DFT-LDA gives CuAu-ordered GaAlAs2 [P-4m2] a calculated band gap Eg of 1.0 eV.

DFT-LDA predicts that tetragonal Si5C3Ge2 [I-4m2] (remark: doubtful: it includes the strain energy of another functional's geometry) has a heat of formation of 0.2 eV per atom.

PBE+D3 predicts that an ultrathin sheet of beta-indium monoselenide [P63/mmc] (3 layers) has a calculated band gap Eg of 0.9 eV. Experiment gives InSe (P63/mmc) a band gap of 1.34 eV (as the energy of the lowest free exciton, at 17 K, by optical absorption, on a single crystal).

PET-OMAD-S (machine-learned potential) predicts that a neutral Nb monovacancy (3-fold site) in hexagonal Nb3AlC2 [P63/mmc] (48-atom cell, from the pure elements) has a formation energy E_f of 3.8 eV.